Computed values

Q: What does GFN1-xTB (tight binding) give for AlB3N4 [P-4m2] (+2.4% biaxial strain in the (001) plane)?
A: The cell volume per atom is 7.4 Å³ per atom.

Task: estimate the HSE06+D3 result for SeO2 [Pmc21].
Answer: cell volume per atom 14.9 Å³ per atom
Measurements on SeO2 (P42/mbc) find a volume of 14.58 Å³/atom (139 K, diffraction).

Q: What does GAM give for ordered Hg0.75Zn0.25Se [I-42m]?
A: The cell volume per atom is 30.6 Å³ per atom.

Q: What does SevenNet-l3i5 (machine-learned potential) give for Be5Pt [F-43m]?
A: The cell volume per atom is 8.9 Å³ per atom.